Simulation summary

- AsGa4P3 (space group P-43m, No. 215), uniaxial strain ε = -2.4% along [110]: PET-MAD-S 1.6 (machine-learned potential) volume 20.6 Å3/atom
- Al3As2P (space group Imm2, No. 44): DFT (PBE) frequency of the lowest Γ-point optical mode (negative values denote imaginary frequencies) 96.06 cm⁻¹
- 4H-CSi, biaxially strained by -1.5% in the (10-10) plane, cell otherwise fixed: HSE06@PBE calculated lowest direct band-gap energy E_dir 4.399 eV [lab value: unstrained CSi (3C, F-43m): smallest direct gap 6.0 eV (298 K)]
- BN (space group F-43m, No. 216), under biaxial strain of +1% in the (001) plane: PBE+D4 frequency of the lowest Γ-point optical mode (negative values denote imaginary frequencies) 1024 cm⁻¹, average high-frequency dielectric constant 4.616 [lab value: unstrained BN (F-43m): electronic permittivity 4.5]
- Co3Mn3Si2 (space group P-4m2, No. 115): PET-OMat-S (machine-learned potential) volume 11.3 Å3/atom
- Cr11MnAsP6 (space group Pm): DFT (PBE) maximum atom-resolved spin moment 1.630 Bohr magnetons
- CrO2Pt (space group C2/m, No. 12): DFT (PBE) average distance from the Pt site to its 2 nearest neighbors 2.027 angstrom
- Re3Se5Te, ultrathin sheet: DFT (PBEsol) DOS within ~0.2 eV of EF 0.314 states/eV per atom
- Ba2CuO6Te (space group I4/mmm, No. 139), under biaxial strain of +3% in the (110) plane: DFT (PBEsol) total magnetic moment per atom 0.08 μB per atom
- CaCdLa4Se8 (space group I-4, No. 82): DFT (PBE) volume 26.6 Å3/atom
- beta-Ga2O3 (space group C2/m, No. 12), uniaxial strain ε = +2% along [010]: SevenNet-0+D3(BJ) (machine-learned potential) volume 10.8 Å3/atom [lab value: unstrained Ga2O3 (C2/m): volume 10.44 Å³/atom (273 K, diffraction)]
- Hf2ZrS6 (space group R-3): HSE06@PBE calculated E_gap 1.72 eV
- NiCuAl2 (space group P4/mmm), +3.6% biaxial strain in the (001) plane: MACE-MPA-0 (machine-learned potential) strain energy per atom 9.013 meV atom⁻¹, mean in-plane stress (negative in compression) 3.350 GPa
- GeSb2SeTe3, ultrathin sheet, +0.5% in-plane biaxial strain: DFT (PBEsol) (remark: doubtful) E_vac − E_VBM 4.77 eV
- Ga4P2AsSb (space group Pmm2): SevenNet-0+D3(BJ) (machine-learned potential) formation energy from the elements -0.28 eV atom⁻¹
- Cd3ZnTe2Se2 (space group Pm), -2.25% biaxial strain in the (001) plane: DFT (PBEsol) volume 28.7 Å3/atom
- osbornite (NTi), uniaxial strain ε = -3% along [001]: MEAM (force field) frequency of the lowest Γ-point optical mode (negative values denote imaginary frequencies) 433.4 cm⁻¹
- Hf3Se4Te2 (space group P-3m1, No. 164): DFT (PBE) DOS within ~0.2 eV of EF 0.207 states/eV per atom
- Al3GaO8Zn2 (space group R-3m, No. 166): DFT (PBEsol) isotropic shear modulus μ (Hill approximation) 97.86 GPa, Young's modulus E in the Hill approximation 252.1 GPa, single-crystal elastic constant C11 347.1 GPa, single-crystal elastic constant C12 127.0 GPa, single-crystal elastic constant C13 113.0 GPa
- HfO2 (space group P42/nmc, No. 137): WC calculated E_gap 4.55 eV [lab value: HfO2 (monoclinic, P21/c): band gap 5.7 eV]
- bcc Mo, pressure: 10 GPa: r2SCAN+rVV10 DOS within ~0.2 eV of EF 0.551 states/eV per atom, mean magnitude of the group velocity on the Fermi surface 8.682 10⁵ m/s, directionally averaged bare plasma frequency 9.029 eV, ρ × λ (directional average) 5.977 10⁻¹⁶ Ω m² [lab value: Mo (Im-3m): product of resistivity and mean free path 6.2 10⁻¹⁶ Ω m² (film, 295 K, by Fuchs' model, Fuchs-Sondheimer fit of resistivity against thickness); Mo (Im-3m) at ambient pressure: plasma energy 5.78 eV (from infrared Drude fit, optical)]
- TiNbAlC (space group P-6m2), -0.5% biaxial strain in the (0001) plane: PET-MAD-S 1.6 (machine-learned potential) strain energy per atom 0.681 meV atom⁻¹, mean in-plane stress (negative in compression) -1.559 GPa
- AuIn4 (space group C2/m, No. 12): DFT (PBE) DOS within ~0.2 eV of EF 0.393 states/eV per atom
- Hf3TiB4 (space group Cmmm): DFT (r2SCAN) DOS within ~0.2 eV of EF 0.499 states/eV per atom